DFT results

compound	space group	case	theory	remark	result	lab value
tetragonal MgCdSi<sub>2</sub>As<sub>4</sub>	I-4	ε_[110] = +1.2%, uniaxial	PBE0-1/3	-	theoretical E<sub>g</sub> (direct) 2.895 eV	-
rhombohedral Nb<sub>2</sub>Cr<sub>3</sub>Mo	R-3m	-	r2SCAN	-	cell volume per atom 14.6 Å³ per atom	-
tetragonal BaMgSb	I4/mmm	-	PBEsol+D3	-	ΔE<sub>f</sub> -0.77 eV atom⁻¹	-
MnIrCoPb	F-43m	at 12 GPa	PBEsol	-	magnetization M 1.26 μB per atom	-
ilmenite-type ZnGeO3	R-3	+3% biaxial strain in the (11-20) plane	PBEsol	-	directionally averaged long-wavelength refractive index 2.106	-
monoclinic Ag<sub>2</sub>In<sub>2</sub>Zr<sub>2</sub>Te<sub>3</sub>Se<sub>3</sub>	Pm	-	MGGAC	doubtful	effective mass of electrons 0.94 mₑ	-
orthorhombic MgCd<sub>6</sub>O<sub>7</sub>	Imm2	-	r2SCAN	-	ΔE<sub>f</sub> -1.39 eV atom⁻¹	-
TiGaTa₂C₄	#10	-	vdW-DF2	-	cell volume per atom 11.6 Å³ per atom	-
Cu2ZnSiS4	Pc	-	HSE06	-	cell volume per atom 18.4 Å³ per atom	Cu2ZnSiS4 (Pmn21): volume 18.26 Å³/atom (296 K, diffraction)
orthorhombic Ti<sub>3</sub>V<sub>3</sub>Mo<sub>2</sub>WCo<sub>3</sub>	Imm2	-	HSE06	-	theoretical E<sub>g</sub> 0.00 eV	-
trigonal Sn<sub>3</sub>Ge<sub>2</sub>Si<sub>3</sub>	P3m1	pressure: 1.5 GPa	r2SCAN	without LO-TO splitting	ω<sub>max</sub>(Γ) 381 1/cm	-
Y2ZnSnN4	Pm	-	MACE-MPA-0+D3(BJ) (machine-learned potential)	-	ΔE<sub>f</sub> -0.79 eV atom⁻¹	-
orthorhombic Sr<sub>2</sub>HfSe<sub>4</sub>	Pbam	lattice parameters set to Sr<sub>2</sub>HfS<sub>4</sub> values	r2SCAN	doubtful	one-third of the trace of the high-frequency dielectric tensor 6.777; directionally averaged long-wavelength refractive index 2.603	-
SrAuSi3	Fmm2	-	r2SCAN	-	DOS within ~0.4 eV of E<sub>F</sub> 0.234 states/eV per atom	-
rhombohedral Sr<sub>2</sub>LaNbO<sub>6</sub>	R-3	-	r2SCAN	without LO-TO splitting	ω<sub>max</sub>(Γ) 757 1/cm	-
LaZrCo2Ga2	P-3m1	-	MACE-MPA-0 (machine-learned potential)	-	compression modulus 77 GPa	-
rhombohedral TlAu<sub>2</sub>Sb	R-3m	-	PET-OMAD-S (machine-learned potential)	-	G<sub>Hill</sub> 8.42 GPa; Young's modulus E in the Hill approximation 24.14 GPa; stiffness matrix element C11 86.76 GPa; stiffness matrix element C12 54.88 GPa; stiffness matrix element C13 59.32 GPa; stiffness matrix element C33 57.68 GPa	-
tetragonal CaLuS<sub>2</sub>	P4/mmm	-	HSE06	doubtful: it includes the strain energy of another functional's geometry	ΔE<sub>f</sub> -2.10 eV atom⁻¹	-
TiAu5	Cmmm	at 5 GPa	HSEsol	-	theoretical E<sub>g</sub> 0.00 eV	-
tetragonal KNi<sub>2</sub>Se<sub>2</sub>	I4/mmm	pressure: 8 GPa	PBEsol	-	cell volume per atom 16.9 Å³ per atom	KNi2Se2 (I4/mmm) at ambient pressure: volume 20.49 Å³/atom (diffraction)
anti-ThCr2Si2-type La<sub>2</sub>BiO<sub>2</sub>	-	ε<sub>biax</sub> = +1.6% in the (001) plane, all other strains zero	HSE06	-	theoretical E<sub>g</sub> 0.00 eV	-
monoclinic K<sub>4</sub>Au<sub>4</sub>SeS<sub>3</sub>	Pm	-	r2SCAN	-	effective mass of electrons 0.46 mₑ	-
Cs3WO3F3	R3	-	PET-OMat-S (machine-learned potential)	-	G<sub>Hill</sub> 9.81 GPa; Young's modulus E in the Hill approximation 26.30 GPa; stiffness matrix element C11 41.99 GPa; stiffness matrix element C12 24.74 GPa; stiffness matrix element C13 20.50 GPa; stiffness matrix element C33 34.15 GPa	-
Hf5Sc3In	Fmm2	-	r2SCAN	-	ΔE<sub>f</sub> -0.04 eV atom⁻¹	-
tetragonal Cu<sub>2</sub>MgCl<sub>4</sub>	P-42m	-	HSE06	-	theoretical E<sub>g</sub> (direct) 3.444 eV	-
SrCr2C2	I4/mmm	-	vdW-DF-cx	-	magnetization M 0.07 μB per atom	-
Na2CuBi	Cmcm	-	PBEsol	-	theoretical E<sub>g</sub> 0.38 eV	-
tetragonal Mg<sub>2</sub>La<sub>2</sub>Pd	I4/mmm	(001) biaxial strain, ε = +1.5%	HSEsol	-	strain energy 1.911 meV atom⁻¹; average in-plane stress (tensile positive) 0.682 GPa	-
orthorhombic Lu<sub>2</sub>SSe<sub>2</sub>	Immm	-	r2SCAN	-	cell volume per atom 26.0 Å³ per atom	-
ZrRuSe	F-43m	-	AM05	-	ΔE<sub>f</sub> -0.64 eV atom⁻¹	-
tetragonal Li<sub>3</sub>Zn	I4/mmm	lattice parameters set to Pd<sub>3</sub>Zn values	HSE06	-	theoretical E<sub>g</sub> 0.00 eV	-
hexagonal RbCuSe	P-6m2	lattice parameters set to KCuSe values	r2SCAN	-	theoretical E<sub>g</sub> (direct) 0.842 eV	-